First-principles data

According to PET-MAD-S 1.6+D3(BJ) (machine-learned potential), Bi2IBr (Cm) has a volume of 38.3 Å3/atom. In experiments on unstrained Si3N4 (P63/m), the volume is 10.39 Å³/atom (150 K, diffraction). According to GFN1-xTB (tight binding), willemite-II silicon nitride (-0.5% isotropic strain within the (001) plane) has a volume of 10.4 Å3/atom. According to PBEsol, TiAlO3 (R3c) (+1% uniaxial strain along [1-100]) has a density of states within about 0.2 eV of the Fermi energy of 0.503 states/eV per atom, a near-EF spin polarization of 99.63 %, a maximum spin magnetic moment on a single atom of 0.679 Bohr magnetons, an energy relative to the unstrained structure of 0.697 meV atom⁻¹ and a uniaxial stress σ (positive in tension) of 2.393 GPa. At the PBE level, Sn2GeSi3N8 (Pm) (uniaxial strain ε = -1.2% along [001]) shows an a-axis lattice constant of 8.126 Å, a unit cell dimension b of 3.118 Å, a lattice parameter c of 8.077 Å, a calculated density of 4.663 g/cm^3, a nearest-neighbor distance averaged over all atoms of 1.803 Å and a shortest center-to-vertex distance in the Sn coordination polyhedron of 2.000 Å. At the PBE+D3(BJ) level, TaWS2Se2 (C2/m) shows an enthalpy of formation of -0.72 eV atom⁻¹. According to PBE, ScGaAl2N4 (Pm) has a volume of 11.9 Å3/atom. According to MACE-MPA-0 (machine-learned potential), NaMgHBr2 (Pmmm) (remark: without LO-TO splitting) has a top zone-centre optical mode of 1452 cm-1. According to MACE-MPA-0+D3(BJ) (machine-learned potential), KScZr2O6 (P4/mmm) has an enthalpy of formation of -3.00 eV atom⁻¹. At the PBEsol level, In2Cd (I4/mmm) (using the Hg2Cd cell parameters) (remark: doubtful) shows a nearest-neighbor distance averaged over all atoms of 2.903 Å. At the rev-vdW-DF2 level, Pb3HgVP4 (P-43m) (at 8 GPa) shows a volume of 24.4 Å3/atom. At the vdW-DF-cx level, RhCo (R-3m) (uniaxial strain ε = +2% along [11-20]) shows a density of states within about 0.2 eV of the Fermi energy of 1.559 states/eV per atom, an average vF of 3.396 10⁵ m/s, a near-EF spin polarization of -26.22 % and a maximum spin magnetic moment on a single atom of 1.817 Bohr magnetons. At the PBEsol+D3(BJ) level, Zn2SSe (P-4m2) shows a volume of 20.7 Å3/atom. According to Stillinger-Weber (force field), Zn3SeTe2 (P3m1) has a C44 of 25.24 GPa, a Poisson's ratio νH in the Hill approximation of 0.321, a polycrystalline longitudinal sound velocity of 4.401 km s⁻¹, a polycrystalline shear wave velocity of 2.261 km s⁻¹ and a θD from the mean sound velocity of 252.9 K. According to SevenNet-l3i5 (machine-learned potential), Ca2Sc2CAs2 (P-6m2) has an enthalpy of formation of -0.65 eV atom⁻¹. According to PBE, MoVTi2Se8 (P2/m) has a density of states within about 0.4 eV of the Fermi energy of 0.564 states/eV per atom, a near-EF spin polarization of 17.37 % and a maximum spin magnetic moment on a single atom of 0.937 Bohr magnetons. According to GFN1-xTB (tight binding), TaWMo2Se8 (Pmm2) (+2.4% isotropic strain within the (010) plane) has a computed E_gap of 0.00 eV. At the PBEsol level, PdCoGeSi (Pmn21) (remark: doubtful: it includes the strain energy of another functional's geometry) shows an enthalpy of formation of -0.45 eV atom⁻¹. According to HSEsol, Zr2GeSiO8 (I-4) has a computed E_gap of 6.03 eV. In the lab, CuNi2Sn (Fm-3m) shows a volume of 13.05 Å³/atom (diffraction). At the revPBE level, CuNi2Sn (Fm-3m) shows a volume of 13.9 Å3/atom. At the HSE06 level, a freestanding sheet of W2S3Se (strained -1% along both in-plane axes) (remark: doubtful) shows a CBM depth below vacuum of 3.72 eV. At the PBEsol level, Hg10SSe8Te (Cm) shows a calculated density of 7.962 g/cm^3, a nearest-neighbor distance averaged over all atoms of 2.644 Å, an a-axis lattice constant of 30.93 Å, a unit cell dimension b of 4.365 Å, a lattice parameter c of 8.729 Å and a cell angle beta (conventional cell) of 98.09 deg. According to PBEsol, HfTiB2 (P21/m) (+1% isotropic strain within the (001) plane) has a density of states within about 0.2 eV of the Fermi energy of 0.523 states/eV per atom. According to rev-vdW-DF2, Zn4SSe3 (Pmm2) has a density of states within about 0.2 eV of the Fermi energy of 0.163 states/eV per atom. At the r²SCAN level, YCoGa5 (P4/mmm) (remark: doubtful: it includes the strain energy of another functional's geometry) shows an enthalpy of formation of -0.45 eV atom⁻¹. According to MACE-MPA-0 (machine-learned potential), a freestanding sheet of bismuth selenide (strained +0.8% along both in-plane axes) has an energy relative to the unstrained structure of 0.562 meV atom⁻¹ and a mean in-plane stress (σxx + σyy)/2 (negative in compression) of 0.257 N/m. According to PBE, a freestanding sheet of Bi2SeTe2 (εyy = +2%, other strain components zero, y in-plane and ⊥ shortest lattice vector) has a computed E_gap of 0.92 eV. According to SevenNet-0 (machine-learned potential), RuRh (Pm-3m) has a volume of 14.0 Å3/atom. According to r²SCAN, ZrSn2N4 (Pm) (remark: doubtful) has a hole effective mass (harmonic mean over directions) of 1.548 m0. In experiments on WN (hexagonal, P-6m2) at ambient pressure, the density is 15940 kg/m³. In experiments on WN (simple hexagonal, P-6m2) at ambient pressure, a = 2.893, c = 2.826 Å (298 K). At the PBE level, δ-tungsten mononitride (P-6m2) (under 16 GPa pressure) shows an a-axis lattice constant of 2.826 Å, a lattice parameter c of 2.874 Å, a calculated density of 16.53 g/cm^3, a nearest-neighbor distance averaged over all atoms of 2.174 Å, a shortest center-to-vertex distance in the W coordination polyhedron of 2.174 Å and a maximum first-shell bond length around tungsten of 2.174 Å. According to SevenNet-0 (machine-learned potential), CdHgZnS3 (P3m1) (-3.6% biaxial strain in the (0001) plane) (remark: without LO-TO splitting) has a top zone-centre optical mode of 311 cm-1. According to PBE+U, SrGd2Nb2O9 (Cmc21) has a maximum spin magnetic moment on a single atom of 6.840 Bohr magnetons. Experiment gives NaMnSb (P4/nmm) an ordered moment of 4.08 μB (PbFCl type, for Mn, extrapolated to 0 K). At the PBE level, NaMnSb (P4/nmm) (remark: not the ground state) shows a density of states within about 0.2 eV of the Fermi energy of 0.625 states/eV per atom, a near-EF spin polarization of -25.56 % and a maximum spin magnetic moment on a single atom of 3.698 Bohr magnetons.